DFT results

Fe2(SO4)2(OH)·H2O (P1, No. 1), element: Fe by PBEsol+U+V (U and V by linear response) => PBEsol+U+V max. site moment 3.84 μB
InCu4Ti2Li (R-3m, No. 166) by r²SCAN => theoretical density 6.97 g/cm3, crystal binding energy relative to isolated atoms 3.69 eV per atom, total DOS at the Fermi energy 0.50 per eV per atom
LiH6AsO6 (R3, No. 146) by r²SCAN+rVV10 => theoretical density 3.04 g/cm3, E_hull (compound itself excluded from the hull) 12 meV atom⁻¹, crystal binding energy relative to isolated atoms 3.86 eV per atom
Ca4SbI5 (C2/m) by r²SCAN+rVV10 => magnetic moment 0.00 Bohr magnetons per atom
Pt2RhMn2 (I4mm, No. 107) by PBE => largest atom-resolved magnetic moment 3.53 μB, spontaneous magnetization 0.00 T, absolute spin polarisation at the Fermi level 0.0 %, energy advantage of parallel spin alignment over the best alternative arrangement -321 meV per magnetic atom
Pd2LuSi (Pnma, No. 62) by r²SCAN => theoretical density 10.23 g/cm3, E_hull (compound itself excluded from the hull) -34 meV atom⁻¹, crystal binding energy relative to isolated atoms 5.29 eV per atom, total DOS at the Fermi energy 0.30 per eV per atom
Zn2CdZr4 (Cmmm, No. 65) by r²SCAN => theoretical density 7.30 g/cm3, E_hull (compound itself excluded from the hull) 39 meV atom⁻¹, crystal binding energy relative to isolated atoms 4.02 eV per atom, total DOS at the Fermi energy 1.00 per eV per atom
CsF3 (Pnnm, No. 58) by G0W0 with spin-orbit coupling => theoretical electronic band gap 6.91 eV
Tl4Sb2Te5 (R-3m, No. 166) by r²SCAN+rVV10 => cell volume per atom 33.5 Å3/atom
PdMnF6 (I4/m, No. 87) by r²SCAN+U => magnetic moment 0.62 Bohr magnetons per atom
Nd4Li5C (I4mm, No. 107) by r²SCAN+rVV10 => cell volume per atom 25.5 Å3/atom
CuTi5P3 (Amm2, No. 38) by PBEsol => formation enthalpy -1.08 eV per atom
Co2LaKO5 (P4/mmm, No. 123) by r²SCAN+U+rVV10 => formation enthalpy -1.97 eV per atom
MnCoCuF6 (Pc, No. 7) by r²SCAN+U (remark: the magnetic order is undecided) => largest atom-resolved magnetic moment 4.24 μB, spontaneous magnetization 0.00 T, energy advantage of parallel spin alignment over the best alternative arrangement -28 meV per magnetic atom
MgRh2Cd (Fm-3m) by r²SCAN => formation enthalpy -0.28 eV per atom
InZn2Os2 (I4/mmm, No. 139) by r²SCAN => formation enthalpy 0.38 eV per atom
AlPt5Tm3 (P-62m, No. 189) by PBE => formation enthalpy -1.22 eV per atom
K2CuBN2 (I4/mmm) by r²SCAN => cell volume per atom 17.7 Å3/atom
chalcopyrite BeSiAs2 by HSE06 => theoretical smallest direct gap 1.65 eV, theoretical density 4.11 g/cm3
TiB4O8 (I4_1/a, No. 88) by HSE06 => theoretical electronic band gap 5.87 eV
Na2Fe3O6 (P-1), pH: 7 by a Pourbaix diagram (r²SCAN+U+rVV10, with tabulated energies of ions and oxides) => Pourbaix decomposition energy at pH 7 and 1.23 V 0.26 eV per atom, dissolved plus gaseous atom fraction on an O- and H-free basis (pH = 7, E = 1.23 V) 40 %, volume ratio of oxygen-containing solid products to the parent phase at pH 7 and 1.23 V 0.6
YLuCl6 (R3, No. 146) by r²SCAN0 => magnetic moment 0.00 Bohr magnetons per atom
HgTl4SeS2 (Ibam, No. 72) by HSE06 => theoretical smallest direct gap 0.81 eV
VZnF4 (I4_1md, No. 109) by r²SCAN => largest atom-resolved magnetic moment 2.25 μB, spontaneous magnetization 0.00 T, energy advantage of parallel spin alignment over the best alternative arrangement -2 meV per magnetic atom